How well do first-principles methods describe SrC2O4·H2O (P-1)?

Volume: calculated: r²SCAN 12.26 Å³/atom | expt.: 12.10 Å³/atom (300 K, diffraction)